First-principles data

formula & space group & case & method & remark & result & experiment \\
\hline
LaNiAs & #194 & - & PBE & - & average volume per atom 20.7 Å³/atom & - \\
Sn4Ge7Si & #156 & -0.8% biaxial strain in the (0001) plane & optB88-vdW & - & density of states N(E) averaged over approximately EF ± 0.4 eV 0.140 states/eV per atom & - \\
Ag2InSn & #65 & +1% biaxial strain in the (010) plane & r2SCAN & - & maximum first-shell bond length around tin 3.186 Å; lattice strain perpendicular to the (010) planes -0.949 % & - \\
Cd2SSe & P-4m2 & - & PET-OMat-S (machine-learned potential) & - & average volume per atom 28.0 Å³/atom & - \\
Ge5Si3 & R3m & +1.5% biaxial strain in the (0001) plane & LDA & - & lattice strain perpendicular to the (0001) planes -0.585 % & - \\
wurtzite boron phosphide & - & +1% biaxial strain in the (0001) plane & LDA & without LO-TO splitting & ω_max(Γ) 806 cm-1 & unstrained BP (zinc blende, F-43m): highest zone-centre phonon 794 cm⁻¹ (300 K, Raman scattering) \\
PbSiP2 & #156 & - & PBE+D3 & - & lowest optical phonon frequency at Γ (imaginary shown as negative) 60.71 cm-1 & - \\
titanium(III) oxychloride & - & freestanding sheet & PBEsol & doubtful: the cells may be in different spin or electronic states, so their differences needn't come from the stated change & mean nearest-neighbor separation 2.127 Å; z_max − z_min of the atomic positions 4.930 Å; unit-cell edge length a 3.214 Å; length of lattice vector b 3.981 Å; ⟨d⟩ from the Ti site to its 4 NNs 2.027 Å & - \\
HfRuCoNi & #216 & - & r2SCAN & doubtful: it includes the strain energy of another functional's geometry & ΔEf -0.20 eV atom⁻¹ & - \\
ZrSi2N4 & #6 & - & PET-OMat-S (machine-learned potential) & - & ΔEf -1.06 eV atom⁻¹ & - \\
Mn3FeSi4 & R3 & -1% uniaxial strain along [0001] & PBE & - & mean lateral strain ε_lat 0.235 % & - \\
barium disulfide & #15 & - & PBEsol & - & static dielectric constant ε0 10.3 & - \\
LaY & #160 & -1.5% biaxial strain in the (0001) plane, other dimensions held & LDA & - & density of states N(E) averaged over approximately EF ± 0.2 eV 1.335 states/eV per atom; strain energy Es 4.154 meV/atom; half-trace of the in-plane stress tensor (compression negative) -1.475 GPa & - \\
rutile titanium dioxide & #136 & +2.4% biaxial strain in the (110) plane & r2SCAN & - & reciprocal of the direction-averaged inverse hole effective mass 2.598 m_e & unstrained TiO2 (anatase, I41/amd): hole mass 0.8 m_e (298 K) \\
FeCoB & #57 & +1.5% uniaxial strain along [001], other dimensions held & PBE & - & calculated Eg 0.00 eV & - \\
Co3NiSi8 & #166 & -1% uniaxial strain along [11-20] & GFN1-xTB (tight binding) & - & strain energy Es 0.477 meV/atom; tension-positive uniaxial stress -1.097 GPa & - \\
InGaAl2N4 & #111 & at 5 GPa & PBE & - & unit-cell edge length a 4.556 Å; lattice constant c 4.548 Å; ρ_calc 5.180 g/cm³; mean nearest-neighbor separation 1.942 Å; shortest In–neighbor distance in the first coordination shell 2.111 Å; maximum first-shell bond length around indium 2.111 Å & - \\
CuSn3O4 & #99 & +0.5% biaxial strain in the (001) plane & rev-vdW-DF2 & - & density of states N(E) averaged over approximately EF ± 0.2 eV 0.220 states/eV per atom; strain energy Es 0.414 meV/atom; half-trace of the in-plane stress tensor (compression negative) 0.932 GPa & - \\
KNbSe3 & #160 & - & SCAN & - & calculated Eg 0.32 eV & - \\
9R Li & R-3m & - & MACE-MPA-0 (machine-learned potential) & - & energy relative to bcc 2.77 meV/atom & - \\
SnSi6Ge7 & #160 & -1% uniaxial strain along [0001] & PBEsol & - & average volume per atom 22.0 Å³/atom & - \\
TaVW2S8 & #25 & - & r2SCAN & - & density of states N(E) averaged over approximately EF ± 0.4 eV 0.160 states/eV per atom; spin polarization P close to the Fermi level -32.61 %; maximum site-projected spin moment 1.241 μ_B & - \\
GeSi2C2 & #160 & - & LDA & - & density of states N(E) averaged over approximately EF ± 0.2 eV 0.213 states/eV per atom & - \\
Mg2LaNi9 & R-3m & - & PBEsol & doubtful & spin polarization P close to the Fermi level -16.27 %; maximum site-projected spin moment 0.204 μ_B & - \\